First-principles data

With r2SCAN, we obtain for TaNb2Sb3 (space group Imm2) (at 3 GPa) a calculated electronic band gap of 0.00 eV.
With HSE06, we obtain for AsGa₄PSb₂ (space group Pmm2) (+0.75% strain applied along the [010] axis) a calculated electronic band gap of 0.66 eV.
Calculations on Al4AsS3 (space group I4/mmm) with HSE06 yield a calculated electronic band gap of 0.00 eV.
Calculations on laitakarite (Bi₄Se₃) (-1.5% strain applied along the [1-100] axis) with r²SCAN+D3(BJ) yield a calculated electronic band gap of 0.00 eV.
With PBE0, we obtain for CdHg₄Se₂Te₃ (space group R3m) a calculated electronic band gap of 0.42 eV.
With HLE17, we obtain for Al₃Ca₃Ge₂Pd (space group P-62m) a calculated electronic band gap of 0.00 eV.
With r2SCAN, we obtain for Pt2PdAl (space group P4/mbm) a calculated electronic band gap of 0.00 eV.
With HSE06, we obtain for K4IClBr2 (space group I-4) a calculated electronic band gap of 4.88 eV.
Calculations on CdMg₂O₄Zn (space group P4mm) with r2SCAN yield a calculated electronic band gap of 1.19 eV.
With PBEsol, we obtain for Al₅Si₃Sr₂ (space group P-4m2) a calculated electronic band gap of 0.00 eV.
With HSE06, we obtain for AsCu₂GeY (space group I4mm) a calculated electronic band gap of 0.00 eV.
With PBEsol, we obtain for AsCdPSn (space group I2₁2₁2₁) ((100) in-plane biaxial strain of -1%) a calculated electronic band gap of 0.00 eV.
Calculations on C2H6Zn (space group P21/c) (at 1 GPa) with HSE06+D3 yield a calculated electronic band gap of 5.48 eV.
In experiments on MgTe (F-43m), the band gap is 3.5 eV (quoted in the Experimental column of Table 1). Calculations on magnesium telluride (space group F-43m) with LDA yield a calculated electronic band gap of 2.41 eV.
With rev-vdW-DF2, we obtain for CaS₃Sn₂SrTe (space group Pm) a calculated electronic band gap of 1.11 eV.
Calculations on BiOS (space group I4/mmm) with DD-PBE0 yield a calculated electronic band gap of 0.99 eV.